First-principles data

Q: What does r2SCAN meta-GGA give for sodium chromium oxide (C2/m) (+3% uniaxial strain along [001])?
A: The magnetic moment per atom is 0.00 μB per atom.

Q: What does DFT (PBE) give for Ge2SiN4 (P2_1/m)?
A: The theoretical band gap is 2.56 eV.

Task: estimate the PBE+D3(BJ) result for W3MoS8 (P-6m2) (-0.75% biaxial strain in the (0001) plane).
Answer: mean atomic volume 17.2 Å^3/atom

Q: What does rev-vdW-DF2 give for ordered In0.5Ga0.5Se (P4/ncc)?
A: The mean atomic volume is 25.8 Å^3/atom.

Q: What does DFT (PBEsol) give for ordered Mg0.25Cd0.25Zn0.5Te (Pm)?
A: The mean atomic volume is 30.8 Å^3/atom.

Task: estimate the r2SCAN meta-GGA result for Ru6Ta5Ti (P2/m).
Answer: shortest Ta–X distance (X in the first shell) 2.627 Å and distance from tantalum to the furthest atom in its first coordination sphere 2.934 Å

Task: estimate the GFN1-xTB (tight binding) result for Ni3Co2Si10 (I4/mmm) (-3% biaxial strain in the (001) plane).
Answer: mean atomic volume 14.6 Å^3/atom

Task: estimate the PET-OMAD-S (machine-learned potential) result for InPb (Pm-3m).
Answer: c11 43.00 GPa, c12 44.69 GPa and c44 12.85 GPa

Task: estimate the r2SCAN meta-GGA result for demicheleite-(Cl) (bismuth thiochloride) (+1% biaxial strain in the (001) plane).
Answer: directionally averaged hole effective mass (harmonic mean) 0.828 m_0

Q: What does r2SCAN meta-GGA give for A15 HgTi3 (Pm-3n)?
A: The mean atomic volume is 17.4 Å^3/atom.
Measurements on HgTi3 (Pm-3n) find a volume of 17.44 Å³/atom (diffraction).

Q: What does DFT (PBE) give for Y4LaN5 (R-3m) (-1% biaxial strain in the (0001) plane)?
A: The min. optical phonon freq. at Γ (imag. as negative) is -44.05 cm⁻¹.

Q: What does PET-OMAD-S+D3(BJ) (machine-learned potential) give for 1T-hafnium(IV) sulfide (P-3m1) (+3% biaxial strain in the (0001) plane, other dimensions held)?
A: The elastic strain energy is 18.61 meV per atom and the mean in-plane stress σ∥ (positive = tensile) is 4.700 GPa.

Task: estimate the PET-OMAD-S (machine-learned potential) result for GaCaGeH (P3m1) (+1% biaxial strain in the (0001) plane).
Answer: elastic strain energy 1.580 meV per atom and mean in-plane stress σ∥ (positive = tensile) 1.463 GPa

Task: estimate the PET-OMAD-S (machine-learned potential) result for ordered CdS0.5Se0.5 (Cm) (Cm order with 56% unlike pairs).
Answer: mean atomic volume 26.4 Å^3/atom

Task: estimate the DFT (PBEsol) result for CuSr2SbO6 (Fm-3m).
Answer: magnetic moment per atom 0.02 μB per atom

Q: What does DFT (PBEsol) give for SSi3O8 (C2) (remark: doubtful)?
A: The directionally averaged hole effective mass (harmonic mean) is 4.445 m_0.